[PBEsol] alpha-B [R-3m], -1.6% biaxial strain in the (10-10) plane: computed band gap = 1.28 eV; vs experimental value: unstrained B (phase not stated): band gap 1.56 eV
[MACE-MPA-0 (machine-learned potential)] GaNaTe2 [#123]: volume = 28.4 Å³/atom
[PBE] ZnO [#216], -2% biaxial strain parallel to (111) (remark: without LO-TO splitting): highest zone-center phonon frequency = 383 cm-1; vs experimental value: unstrained ZnO (P63mc): highest zone-centre phonon 551.7 cm⁻¹ (single crystal, 10 K, inelastic neutron scattering)
[PBEsol] Al3P2As [#44], +1% axial strain in the [001] direction: energy relative to the unstrained cell = 0.516 meV/atom, uniaxial stress, positive in tension = 0.804 GPa
[PBEsol] NiCoO2 [#166], -2.4% biaxial strain parallel to (0001): net magnetic moment = 0.25 μB/atom
[PBEsol] MoS2, sheet: mean distance to the nearest neighbour = 2.391 Å, height between the outermost atoms = 3.117 Å, lattice constant a = 3.141 Å, mean distance from the Mo site to its 6 nearest neighbours = 2.391 Å
[rVV10] ScGe2SbS5 [P3m1]: hole mass (harmonic mean over directions) = 1.302 m_e
[PBE] PtPdTe2 [#164]: lowest optical phonon at the zone centre (negative if imaginary) = 60.61 cm⁻¹
[PBEsol] SnGeSi4N8 [#6], uniaxial strain ∥ [001]: +3%, transverse dimensions constant: energy relative to the unstrained cell = 8.520 meV/atom, uniaxial stress, positive in tension = 8.374 GPa
[MACE-MPA-0 (machine-learned potential)] Be4CdS4Te [#160]: formation energy = -0.70 eV/atom
[LDA+U] FeLiPO4 [#148], (0001) in-plane biaxial strain of +4.5%, no out-of-plane cell relaxation (remark: not the ground state): net magnetic moment = 0.00 μB/atom; vs experimental value: unstrained FeLiPO4 (orthorhombic olivine, Pnma): saturation moment per atom 0.6286 μB (single crystal, in a saturating field, 5 K, pulsed-field magnetization)
[PBEsol] FeLiN [#186], -1.5% axial strain in the [0001] direction: mean transverse strain = 0.130 %
[LDA (VWN)] Li2NaF3 [#164] (remark: doubtful: it includes the strain energy of another functional's geometry): energy relative to the P2/m order = -25.41 meV/atom
[PBEsol] ZrHf2O6 [#164]: volume = 10.7 Å³/atom
[r²SCAN] VK3Si2O7 [#63]: net magnetic moment = 0.15 μB/atom
[PBEsol] FeTh2S5 [#15], ferromagnetic configuration: volume = 20.3 Å³/atom
[PBEsol] B2AlN3 [#44]: transverse speed of sound in a polycrystal = 7.913 km/s, elastic Debye temperature = 1346 K
[WC] AlAgCo [#156], lattice parameters set to CoCuAl values: computed band gap = 0.00 eV
[PBE+D3(BJ)] NbSbF [#160]: volume = 18.8 Å³/atom
[PET-MAD-S 1.6 (machine-learned potential)] Ga2In2As3Sb [#6] (remark: without LO-TO splitting): highest zone-center phonon frequency = 249 cm-1
[PBE] Fe [#225] (remark: doubtful): volume = 10.5 Å³/atom; vs experimental value: volume 11.58 Å³/atom (diffraction)
[PBE+D3(BJ)] Zn2Mg2TeSe3 [#42], (001) in-plane biaxial strain of +1.5%, no out-of-plane cell relaxation: mean electron effective mass = 0.13 m_e
[PBE] HfC [#225], lattice parameters set to TiC values: computed band gap = 0.00 eV
[PBE] CoRuSi4 [#123], under 12 GPa: lattice constant a = 3.653 Å, lattice constant c = 5.889 Å, density = 5.755 g/cm³, mean distance to the nearest neighbour = 2.290 Å, shortest distance from Ru to its first shell of neighbours = 2.436 Å, longest distance from Ru to its first shell of neighbours = 2.436 Å